First-principles data

CoNi3Si8 (No. 12) was studied in GFN1-xTB (tight binding), where its mean atomic volume equals 15 Å^3/atom.
Within PBEsol+D3(BJ), Ga2Al2P3As (No. 38) is found to have a mean atomic volume of 21 Å^3/atom.
In experiments on MoO3 (Pnma) at ambient pressure, the volume is 12.69 Å³/atom (diffraction). molybdic anhydride (No. 63) (at 4 GPa) was studied in LDA, where its mean atomic volume equals 11 Å^3/atom.
Mo2O3S3 (No. 35) was studied in r2SCAN+rVV10, where its mean atomic volume equals 22 Å^3/atom.
SiCO4 (No. 5) (at 7.5 GPa) was studied in PBEsol, where its mean atomic volume equals 11 Å^3/atom.
Within MACE-MPA-0+D3(BJ) (machine-learned potential), Li8HfO6 (No. 148) (+3% biaxial strain in the (0001) plane) is found to have a mean atomic volume of 9 Å^3/atom.
Measurements on KBr (Fm-3m) at ambient pressure find a volume of 35.94 Å³/atom (diffraction). CsCl-type potassium bromide (at 4 GPa) was studied in PBEsol, where its mean atomic volume equals 26 Å^3/atom.
Within r2SCAN, NiZrO3 (No. 161) is found to have a mean atomic volume of 11 Å^3/atom.
As measured, MnFeAs (P-62m) at ambient pressure has a volume of 13.38 Å³/atom (diffraction). Within PET-OMat-S (machine-learned potential), MnFeAs (No. 189) (at 6 GPa) is found to have a mean atomic volume of 12 Å^3/atom.
NbRuCoAl (No. 99) (+2% uniaxial strain along [001]) was studied in PBEsol, where its mean atomic volume equals 14 Å^3/atom.
Experiment gives ZrO2 (P42/nmc) a volume of 11.13 Å³/atom (diffraction). zirconium(IV) oxide (No. 137) was studied in PBE, where its mean atomic volume equals 11 Å^3/atom.
Sn2GePb (No. 25) was studied in PBE, where its mean atomic volume equals 35 Å^3/atom.
Experiment gives unstrained CrF2 (P21/c) a volume of 12.96 Å³/atom (diffraction). Within SevenNet-0+D3(BJ) (machine-learned potential), CrF2 (P21/c) (+2.25% uniaxial strain along [100]) (remark: doubtful: it relaxed to a cell whose proportions differ from the given one's by over 8%) is found to have a mean atomic volume of 13 Å^3/atom.
Within rVV10, CuSn2ZnO4 (P4mm) (at 4 GPa) is found to have a mean atomic volume of 14 Å^3/atom.
Within PBEsol, TaTiRe2 (P2/m) (-0.5% biaxial strain in the (001) plane) is found to have a mean atomic volume of 15 Å^3/atom.
Within PBEsol, PtNi3GeSi3 (No. 6) (+2% uniaxial strain along [100]) is found to have a mean atomic volume of 13 Å^3/atom.
In the lab, ZnGeN2 (Pna21) shows a volume of 11.40 Å³/atom (diffraction). Within PET-OMat-S (machine-learned potential), zinc germanium dinitride (No. 156) is found to have a mean atomic volume of 12 Å^3/atom.
Within PBE, CsCl-type SiRu (No. 221) is found to have a mean atomic volume of 13 Å^3/atom.
TaWCo (No. 156) was studied in PBE, where its mean atomic volume equals 15 Å^3/atom.
VNb2TaO8 (No. 35) (-0.5% biaxial strain in the (001) plane) was studied in r2SCAN, where its mean atomic volume equals 12 Å^3/atom.
Ta2Mo3Co3 (No. 38) (at 10 GPa) was studied in PET-OMat-S (machine-learned potential), where its mean atomic volume equals 14 Å^3/atom.
BeGeP2 (R3m) was studied in MACE-MPA-0 (machine-learned potential), where its mean atomic volume equals 18 Å^3/atom.
Within MACE-MPA-0 (machine-learned potential), CSi7 (No. 156) is found to have a mean atomic volume of 18 Å^3/atom.
Experiment gives Sb2O5 (C2/c) at ambient pressure a volume of 11.37 Å³/atom (diffraction). Sb2O5 (P21/c) (at 10 GPa) was studied in SevenNet-0 (machine-learned potential), where its mean atomic volume equals 11 Å^3/atom.
As measured, unstrained ZnTe (F-43m) has a volume of 28.22 Å³/atom (diffraction). zinc telluride (-1% biaxial strain in the (001) plane) was studied in r2SCAN+D3(BJ), where its mean atomic volume equals 27 Å^3/atom.
Experimentally, BaBiO3 (C2/m) has a volume of 16.35 Å³/atom (diffraction). Within SevenNet-l3i5 (machine-learned potential), barium bismuth oxide (No. 221) is found to have a mean atomic volume of 17 Å^3/atom.
Measurements on HfN (Fm-3m) at ambient pressure find a volume of 11.53 Å³/atom (diffraction). rock-salt HfN (Fm-3m) (at 1.5 GPa) was studied in PBE, where its mean atomic volume equals 12 Å^3/atom.
Within SevenNet-0 (machine-learned potential), AuNiSn2 (P-3m1) is found to have a mean atomic volume of 20 Å^3/atom.
Within PBEsol, SrZrPd2Bi2 (R3m) is found to have a mean atomic volume of 25 Å^3/atom.
Within PET-OMat-S+D3(BJ) (machine-learned potential), zinc-blende HfC (F-43m) (+1.5% uniaxial strain along [001]) is found to have a mean atomic volume of 16 Å^3/atom.
CuAsF4 (No. 65) (at 12 GPa) was studied in PBEsol, where its mean atomic volume equals 12 Å^3/atom.
In experiments on Fe3Si (Fm-3m), the volume is 11.24 Å³/atom (diffraction). triiron silicide (No. 223) was studied in PBE, where its mean atomic volume equals 11 Å^3/atom.